Calculated properties

BaGa2PbO6 (R-3)
functional: HSE06
volume: 15.5 Å^3/atom

W3Si4 (I4/mmm), strained +1.12% in shear between [110] and [001]
functional: rSCAN
DOS near E_F (about ±0.2 eV): 0.176 states/eV per atom

Ta2NbMoC3 (R3m)
functional: r2SCAN+D3(BJ)+SOC
ΔH_f: -0.49 eV atom⁻¹

BaMgAsBr (P4/nmm), -1% (110) biaxial strain
functional: r2SCAN
computed lowest direct band-gap energy E_dir: 1.756 eV

TaCu2In (Fm-3m), +2% biaxial strain in the (110) plane
functional: LDA
computed VBM–CBM gap: 0.00 eV

CdZn4Se5 (R3m), -2.25% biaxial strain in the (0001) plane
functional: revM11
remark: doubtful: the k-mesh, or the interpolation on it, may be too coarse
computed lowest direct band-gap energy E_dir: 7.757 eV
measured: Cd0.2Zn0.8Se (alloy, zincblende, F-43m): band gap 2.37 eV (film, 300 K, spectroscopic ellipsometry)

hexagonal perovskite BaNiO3
functional: r2SCAN+rVV10
volume: 13.0 Å^3/atom
measured: volume 13.20 Å³/atom (diffraction)

V3Nb5 (P4/mmm)
functional: HSE06
softest optical mode frequency at q = 0 (negative if unstable): -55.37 1/cm

In2Ga2As3Sb (P3m1), -1% biaxial strain in the (0001) plane
functional: rev-vdW-DF2
volume: 27.3 Å^3/atom

trirutile MgTa2O6
functional: HSE06
computed lowest direct band-gap energy E_dir: 4.484 eV
measured: optical gap 4.28 eV (at an unstated temperature, from the absorption edge in transmission, on a single crystal)

SiTe (Cmc2_1), -3% equibiaxial strain in (010), other strain components zero
functional: rVV10
remark: doubtful: the gap is so narrow that the bands may be crossed or inverted
computed VBM–CBM gap: 0.11 eV
measured: unstrained SiTe (amorphous): optical gap 1.24 eV (mobility edge to mobility edge transition, pump-probe reflectivity)

InAlN2 (P3m1), at 7.5 GPa
functional: PBEsol on HSE06 bands with spin–orbit coupling
directionally averaged electron mobility at 300 K: 837.3 cm²/(V s)
μ_n (⊥ c, T = 300 K): 809.6 cm²/(V s)
c-axis electron mobility at 300 K: 892.6 cm²/(V s)
hole mobility μ_h at 300 K (averaged over directions): 37.10 cm²/(V s)
μ_h in the basal plane at 300 K: 47.44 cm²/(V s)
μ_h (∥ c, 300 K): 16.43 cm²/(V s)

Cs2SrF4 (I4/mmm), +0.5% (001) biaxial strain
functional: PBEsol
average ε_∞: 2.278
polarization-averaged long-wavelength refractive index: 1.509
birefringence n_∥ − n_⊥ relative to the optic axis: 0.021

BeZn3Te4 (I-42m), +2% equibiaxial strain in (001), other strain components zero
functional: HSE06
computed lowest direct band-gap energy E_dir: 2.486 eV

Zr3Ge2Sn (P3m1)
functional: r2SCAN
ΔH_f: 0.07 eV atom⁻¹

Pb3Zn2Se2Te3 (R3m)
functional: TM
remark: doubtful: the gap is so narrow that the bands may be inverted
electron effective mass m*: 0.46 m0

Be2Cd2S3Te (R3m)
functional: vdW-DF3-opt2
ΔH_f: -0.65 eV atom⁻¹

In2AsBi (I-42d)
functional: GAM
softest optical mode frequency at q = 0 (negative if unstable): 34.86 1/cm

Ag2InGaO4 (Pnnm)
functional: r2SCAN
remark: without LO-TO splitting
highest phonon wavenumber at q = 0 (without LO–TO splitting): 672 1/cm

SrMgS2O8 (R-3)
functional: MACE-MPA-0 (machine-learned potential)
volume: 12.3 Å^3/atom

SrScPd2Al (I-4m2)
functional: MACE-MPA-0 (machine-learned potential)
Hill shear modulus: 24.35 GPa
VRH Young's modulus: 64.03 GPa
elastic stiffness constant C11: 78.05 GPa
elastic stiffness constant C12: 48.31 GPa
elastic stiffness constant C13: 44.95 GPa
elastic stiffness constant C33: 86.95 GPa

Sn5S2Se2Te (R3m), constrained to the Pb5S2Se2Te lattice
functional: PBEsol
mean nearest-neighbor separation: 2.919 Å
⟨d_NN⟩ (Sn site, 6-fold coordination): 3.051 Å

BaAuZnIn (R3m)
functional: RPA@r2SCAN
ΔH_f: -0.43 eV atom⁻¹

LiHfPtTl (F-43m)
functional: HSE06
computed VBM–CBM gap: 1.29 eV